DFT results

At the DFT (LDA) level, N(i)^{×} in Cr3Si-type Mo3Si (32-atom cell) shows a density of states within about 0.4 eV of the Fermi level of 0.490 states/eV per atom.

At the DFT (LDA) level, I(Te) (site 3 of 3) in tsumoite (BiTe) (1 in 18) (remark: doubtful: it includes the strain energy of another functional's geometry) shows a substitution energy of -0.1 eV.

At the DFT-r2SCAN level, the hexagonal intermetallic CdZn(11-20) surface in P-6m2 (10.2 Å film) (remark: doubtful: it includes the strain energy of another functional's geometry) shows a surface energy of 0.6 J/m2.

According to DFT-PBEsol, trigonal Zn2EuPAs in P3m1 has a lattice constant a of 4.096 Å, a lattice constant c of 6.805 Å, a density of 6.527 g/cm³, a mean distance to the nearest neighbour of 2.558 Å and a shortest distance between two atoms of 2.448 Å.

According to PW91, trigonal Ga2In2SSe3 in P3m1 (remark: doubtful: it includes the strain energy of another functional's geometry) has a formation energy of -0.5 eV/atom.

When YP (Fm-3m) is measured, a = 5.661 Å (NaCl type). At the DFT-r2SCAN level, rocksalt YP shows a lattice constant a of 5.682 Å.

At the PBE+rVV10L level, Pd substituting for Ag in Ag in Fm-3m (1 in 27) shows a density of states within about 0.4 eV of the Fermi level of 0.340 states/eV per atom.

According to rigid-ion Morse (force field), orthorhombic magnesium cobalt oxide (MgCoO2) in Pmn21 (remark: not the ground state) has a volume of 12 Å³/atom.

According to MACE-MPA-0 (machine-learned potential), a neutral Cu vacancy (site 1 of 2) in PdCu2O4 in C2/c (28-atom cell, from the pure elements) has a formation energy of 1.7 eV.

At the PBE+U level, a two-dimensional crystal of orthorhombic CrI2 (4 layers) shows a net magnetic moment of 1.3 μB/atom.

According to HSE06@PBE, InGa2N3 in Cm has a theoretical band gap of 1.6 eV.

According to PET-OMAD-S (machine-learned potential), cubic Pb4SeS3 in Pm-3m has a bulk modulus of 53 GPa.

According to rev-vdW-DF2, a two-dimensional crystal of 1T-HfS2 (1 layer) has an electron affinity of 5.3 eV.

According to DFT (LDA), the (001) surface of RuNiSi2 in P21 (9.1 Å film) (remark: doubtful: it includes the strain energy of another functional's geometry) has a surface energy of 2.2 J/m2.

At the DFT (LDA) level, Cu2CdO4 in I41/amd (remark: doubtful) shows a theoretical widest gap near the Fermi level of 0.340 eV and a theoretical gap between filled and empty levels of 0.340 eV.

At the vdW-DF-C09 level, orthorhombic cesium barium iodide (CsBaI3) in Pnma (remark: doubtful: the result may have an error that comes from the set-up or the analysis) shows a mean electron effective mass of 0.65 m_e.

At the DFT-PBEsol level, W(Nb) in cubic intermetallic Nb3Ir in Pm-3n (1 in 24) shows a density of states within about 0.4 eV of the Fermi level of 0.773 states/eV per atom.

According to DFT-PBE, trigonal tin silicide (SnSi5) in P3m1 has a bulk modulus of 75 GPa.

At the SCAN level, a (110) film of ZnS (about 10 Å thick, with Te for the outermost S) shows an electron affinity of 3.2 eV.

At the DFT-PBE level, H(i)^{×} in tetragonal SnHfSiGeO8 in I-4m2 (24-atom cell, from the pure elements) (remark: doubtful: it includes the strain energy of another functional's geometry) shows a formation energy of 1.3 eV.

Experiment gives W (Im-3m) a band gap of 0 eV (a metal, no gap). At the DFT-PBE level, W shows a theoretical band gap of 0.0 eV.

According to PBE0, the rhombohedral Sc2CSe(11-20) surface in R3m (7.6 Å film) has an ionization energy of 4.6 eV.

At the SevenNet-0 (machine-learned potential) level, the (001) surface of rock-salt CaSe in Fm-3m (8.8 Å film) shows a surface energy of 0.3 J/m2.

At the vdW-DF-cx level, rhombohedral Hg2PI in R3m shows a formation energy of -0.2 eV/atom.

At the revPBE+D3(BJ) level, a two-dimensional crystal of rhombohedral Zn2PBr in R3m (3 layers) (remark: doubtful: the gap is so narrow that the bands may be crossed or inverted) shows a theoretical smallest direct gap of 0.024 eV.

At the DFT-PBEsol level, Pd2SiGe in Pmc21 shows a density of 8.557 g/cm³, a mean distance to the nearest neighbour of 2.457 Å, a lattice constant a of 3.480 Å, a lattice constant b of 6.165 Å, a lattice constant c of 5.672 Å and a mean distance from Ge to its 8 nearest neighbours of 2.619 Å.

According to DFT-PBE, As(Te) (site 2 of 3) in triclinic Pb6SeTe5 in P-1 (1 in 10) has a lattice constant a of 4.546 Å, a lattice constant b of 7.865 Å, a lattice constant c of 12.13 Å, a mean distance from the doped site to its 6 nearest neighbours of 3.051 Å and a change in volume per atom of -2.354 %.

According to PET-MAD-S 1.6+D3(BJ) (machine-learned potential), Ga(As)^{×} (next to 4 Ga) in trigonal AlGa2PAs2 in P3m1 (24-atom cell, from the pure elements) has a formation energy of 2.2 eV.

At the DFT (LDA) level, orthorhombic intermetallic Fe3Ni in Cmmm shows a net magnetic moment of 2.0 μB/atom.

According to DFT-PBEsol, trigonal hafnium tantalum carbide (HfTa2C3) in P-3m1 has a formation energy of -0.8 eV/atom.

At the EAM (force field) level, cubic intermetallic CuNi3 in Pm-3m shows an elastic Debye temperature of 432.7 K.

At the DFT-PBEsol level, the (100) surface plane of tetragonal lanthanum nickel germanide (LaNi2Ge2) in I4/mmm (6.2 Å film) shows a surface energy of 1.5 J/m2.